Calculated properties

FeGe2F6 (space group P-1) was studied in DFT-HSE06, where its calculated electronic band gap equals 3.46 eV.

Within evGW@r2SCAN, S (space group P3221) (+4.5% biaxial strain in the (11-20) plane, other dimensions held) is found to have a calculated electronic band gap of 4.24 eV. Measurements on unstrained S (Fddd) find a band gap of 2.6 eV (300 K).

ZrTiFe2Ir2Ga2 (space group P-4m2, #115) was studied in DFT-HSE06, where its calculated electronic band gap equals 1.29 eV.

TiPdNiAl intermetallic (space group P-6m2, #187) was studied in DFT-HSE06, where its calculated electronic band gap equals 0.00 eV.

MnPd3Ag4 intermetallic (space group Immm, #71) (ferromagnetic (110) planes stacked antiferromagnetically) was studied in DFT-PBEsol, where its calculated electronic band gap equals 0.00 eV.

Within rev-vdW-DF2, the hafnium zirconium tin sulfide HfZrSn2S8 (space group P2/m, #10) (applied [100]–[010] shear of +4.5%) is found to have a calculated electronic band gap of 0.00 eV.

Within DFT-r2SCAN, Pb2CN2Cl2 (space group C2/m, #12) is found to have a calculated electronic band gap of 2.80 eV.

the strontium gallium phosphide SrGa2P2 (space group P6_3/mmc, #194) was studied in r2SCAN0, where its calculated electronic band gap equals 1.39 eV.

Sc2In2SeS5 (space group Cm, #8) was studied in HSE06+D3, where its calculated electronic band gap equals 1.99 eV.

the molybdenum chromium aluminum carbide Mo3CrAl2C2 (space group P3m1, #156) was studied in DFT-r2SCAN, where its calculated electronic band gap equals 0.00 eV.

Within rev-vdW-DF2, Pb2Se3 (space group R-3c) (+1% biaxial strain in the (0001) plane) is found to have a calculated electronic band gap of 0.00 eV.

FePt4Zn (space group P4/mmm) (-3% biaxial strain in the (001) plane) was studied in SCAN+rVV10, where its calculated electronic band gap equals 0.00 eV.

the scandium tin selenide Sc4SnSe3 (space group Cmmm, #65) (-2.25% biaxial strain in (010), no Poisson relaxation) was studied in DFT-HSE06, where its calculated electronic band gap equals 0.00 eV.

C12H10Br2CdN2O4 (space group P-1, #2) (fixed C12H10Cl2CdN2O4 cell) was studied in HSE06+D3, where its calculated electronic band gap equals 3.21 eV.

Within evGW@r2SCAN, phosphorus(III) fluoride (PF3) (space group Ama2, #40) is found to have a calculated electronic band gap of 11.30 eV.

Within TM, the cadmium mercury sulfide CdHg3S4 (space group P-43m, #215) (-1.5% (110) biaxial strain) (remark: doubtful: the gap is so narrow that the bands may be crossed or inverted) is found to have a calculated electronic band gap of 0.12 eV.

Hf3VCo4 intermetallic (space group P4/mmm, #123) (+2% (001) biaxial strain) was studied in HISS, where its calculated electronic band gap equals 0.00 eV.

Within DFT-HSE06, orthorhombic Ti3Sn (at 8 GPa) is found to have a calculated electronic band gap of 0.00 eV.

Ni9AuBi2 intermetallic (space group P4/mmm, #123) was studied in DFT (LDA), where its calculated electronic band gap equals 0.00 eV.

Within r2SCAN+D3(BJ), the silver iridium bromide Ag2IrBr6 (space group R-3, #148) (fixed Ag2IrCl6 cell) is found to have a calculated electronic band gap of 0.00 eV.

Within DFT-r2SCAN, the yttrium molybdenum oxide Y5Mo2O12 (space group C2/m, #12) (uniaxial ε_[100] = +3%, ε_⊥ = 0) is found to have a calculated electronic band gap of 0.43 eV.

Mg6Si2NF (space group Fm-3m, #225) was studied in DFT-PBEsol, where its calculated electronic band gap equals 0.00 eV.

Within rev-vdW-DF2, PbAg2C2O6 (space group P-3, #147) (fixed CaAg2C2O6 cell) is found to have a calculated electronic band gap of 2.70 eV.

Within DFT-PBEsol, UPdSb2 (space group P4/nmm) (+3% biaxial strain in the (001) plane) is found to have a calculated electronic band gap of 0.00 eV.

rhombohedral gallium(III) fluoride was studied in HSE06@PBE, where its calculated electronic band gap equals 7.32 eV. When it is measured, the band gap is 9.8 eV.

Within TASK, PdSBr (space group C2/m, #12) (+3% biaxial strain in (001), no Poisson relaxation) is found to have a calculated electronic band gap of 0.82 eV.

Within B1WC, ZrNH (space group F-43m) is found to have a calculated electronic band gap of 2.72 eV.

MgAuSb (space group F-43m) was studied in DFT-HSE06, where its calculated electronic band gap equals 0.00 eV.

Within LDA (VWN), iron monoarsenide (FeAs) (space group P6_3/mmc, #194) (remark: not the ground state) is found to have a calculated electronic band gap of 0.00 eV. Measurements on FeAs (Pnma) find a band gap of 0 eV (metallic, no gap).

HfZrW2C4 (space group P2/m) was studied in DFT-HSE06, where its calculated electronic band gap equals 0.00 eV.

Within r2SCAN+rVV10, the yttrium nickel palladium silicide Y2NiPdSi (space group Imm2, #44) is found to have a calculated electronic band gap of 0.00 eV.

RhSn2 (space group Cmce) (+2% uniaxial strain along [100], other dimensions held) was studied in DFT-HSE06, where its calculated electronic band gap equals 0.00 eV. When unstrained RhSn2 (C16, I4/mcm) is measured, the band gap is 0 eV (a metal, no gap).